Calculated properties

PaGeS (P4/nmm); r2SCAN (remark: the magnetic order is undecided); magnetic moment: 0.00 μB per atom
HgBaO2 (P63/mmc); HSE06; volume: 23.6 Å³ per atom; vs experimental value: HgBaO2 (P6322): volume = 20.59 Å³/atom (diffraction)
TcTi4 (Pmmn); r2SCAN; density: 5.88 g/cm³; energy above competing phases: 11 meV/atom; cohesive energy: 5.25 eV/atom; states at Fermi level: 1.07 per eV per atom
TiCaOF4 (Cc); r2SCAN; magnetic moment: 0.00 μB per atom
KLi3Se2 (Pmn21); r2SCAN+rVV10; magnetic moment: 0.00 μB per atom
MoSi (Pm-3m), wavelength: 633, thickness: 10; PBEsol, from the optical spectrum; plasma energy of the free electrons: 7.97 eV
NbTaC2 (P63/mmc); r2SCAN; magnetic moment: 0.00 μB per atom
Cs2Mo3Te3 (P-6m2); r2SCAN+rVV10; density: 6.11 g/cm³; energy above competing phases: 100 meV/atom; cohesive energy: 3.99 eV/atom; states at Fermi level: 0.27 per eV per atom